Task: estimate the r2SCAN result for orthorhombic Y<sub>4</sub>Se<sub>3</sub>SCl<sub>4</sub> in No. 42.
Answer: calculated band gap 2.90 eV

Q: What does LDA give for In4Sb3Bi in Amm2?
A: The calculated band gap is 0.00 eV.

Q: What does vdW-DF2 give for CaIrO3-type magnesium metagermanate (+1% biaxial strain in the (100) plane)?
A: The calculated band gap is 2.65 eV.
In experiments on unstrained MgGeO3 (Pbca), the optical gap is 5.68 eV (polycrystal, 295 K, diffuse reflectance).

Q: What does HSE06 give for monoclinic Mg<sub>2</sub>Cd<sub>4</sub>S<sub>3</sub>Se<sub>3</sub> in No. 10?
A: The calculated band gap is 0.87 eV.

Task: estimate the GW (G0W0 from r²SCAN) result for monoclinic Li<sub>2</sub>Ba<sub>2</sub>ZrS<sub>5</sub> in No. 12.
Answer: calculated band gap 2.35 eV

Q: What does HSE06 give for orthorhombic Sc<sub>3</sub>InAl<sub>2</sub>N<sub>6</sub> in No. 47?
A: The calculated band gap is 1.92 eV.

Q: What does GW (G0W0 from r²SCAN) give for orthorhombic Na<sub>2</sub>PtSe<sub>2</sub> in No. 36?
A: The calculated band gap is 2.07 eV.

Q: What does r²SCAN+D3(BJ) give for CsZn4P2As in P4/mmm, no. 123?
A: The calculated band gap is 0.49 eV.

Task: estimate the HSE06 result for cubic Ba<sub>2</sub>SrSO<sub>6</sub> in No. 225 (at 1.5 GPa).
Answer: calculated band gap 5.53 eV

Q: What does HSE06 give for rhombohedral HgZrF<sub>6</sub> in No. 148?
A: The calculated band gap is 5.98 eV.

Q: What does PBEsol give for Ni3V2O8 in Cmce?
A: The calculated band gap is 0.43 eV.
As measured, Ni3V2O8 (Cmce) has a band gap of 2.35 eV (Kagome staircase, commensurate antiferromagnetic state, single crystal, 1.6 K, optical absorption).

Task: estimate the vdW-DF3-opt1 result for monoclinic In<sub>3</sub>Al<sub>3</sub>P<sub>5</sub>Bi in No. 8.
Answer: calculated band gap 0.34 eV

Q: What does r2SCAN give for monoclinic SrPb<sub>5</sub>Te<sub>6</sub> in No. 12 (at 3 GPa)?
A: The calculated band gap is 1.32 eV.

Task: estimate the HSEsol+SOC result for trigonal Cd<sub>2</sub>HgZn<sub>3</sub>S<sub>6</sub> in No. 156 (-2% biaxial strain in the (10-10) plane).
Answer: calculated band gap 1.76 eV

Q: What does HSE06 give for monoclinic SrPdZnGa in No. 8?
A: The calculated band gap is 0.00 eV.

Q: What does HSE06 give for YSc2GaN4 in Pmm2 (on the lattice of YIn2GaN4)?
A: The calculated band gap is 3.50 eV.

Q: What does DD-PBE0 give for tetragonal RbMgSb in No. 129 (at 1.5 GPa)?
A: The calculated band gap is 1.86 eV.

Q: What does RS-DDH give for CaWO4 in I41/a (-1% uniaxial strain along [001])?
A: The calculated band gap is 6.70 eV.

Task: estimate the PBE0 result for tetragonal LiHg<sub>2</sub>BSe<sub>4</sub> in No. 82 (+3% biaxial strain in the (001) plane, other dimensions held).
Answer: calculated band gap 1.96 eV

Task: estimate the LDA result for tetragonal Pb<sub>2</sub>SSe in No. 141.
Answer: calculated band gap 0.18 eV
In experiments on PbS0.5Se0.5 (alloy, Fm-3m), the band gap is 0.33 eV (300 K).

Task: estimate the LMBJ result for InGaAlSb3 in Imm2.
Answer: calculated band gap 0.81 eV

Q: What does r²SCAN+SOC give for SrIn4AgPd2 in Immm?
A: The calculated band gap is 0.00 eV.

Q: What does PBEsol give for rhombohedral RbKCl<sub>2</sub> in No. 166?
A: The calculated band gap is 4.97 eV.

Q: What does HSE06+D3(BJ) give for monoclinic P<sub>2</sub>Te<sub>5</sub> in No. 12 (on the lattice of As2Te5)?
A: The calculated band gap is 0.00 eV.

Task: estimate the HSE06 result for trigonal LuScN<sub>2</sub> in No. 156.
Answer: calculated band gap 0.83 eV

Q: What does PBEsol give for orthorhombic CsLiCu<sub>2</sub>Br<sub>4</sub> in No. 23 (+1% uniaxial strain along [100])?
A: The calculated band gap is 2.30 eV.

Q: What does HSE03+SOC give for Al4NSb3 in I-42m (+4.5% uniaxial strain along [110], other dimensions held)?
A: The calculated band gap is 0.22 eV.

Task: estimate the optB86b-vdW result for Hf4Al2CB in P-3m1.
Answer: calculated band gap 0.00 eV

Task: estimate the HSE06 result for rock-salt HfN in Fm-3m (-1% biaxial strain in the (111) plane).
Answer: calculated band gap 0.00 eV
Experimentally, unstrained HfN (Fm-3m) has a band gap of 0 eV (a metal, no gap).

Task: estimate the PBEsol result for monoclinic MgCuSe<sub>2</sub> in No. 8.
Answer: calculated band gap 0.00 eV

Task: estimate the HISS result for tetragonal LaSc<sub>2</sub>Ga<sub>3</sub> in No. 123 (+1.6% biaxial strain in the (001) plane).
Answer: calculated band gap 0.00 eV

Task: estimate the DD-RSH-CAM result for rhombohedral CaGa<sub>2</sub>As<sub>2</sub>O<sub>7</sub> in No. 155.
Answer: calculated band gap 7.01 eV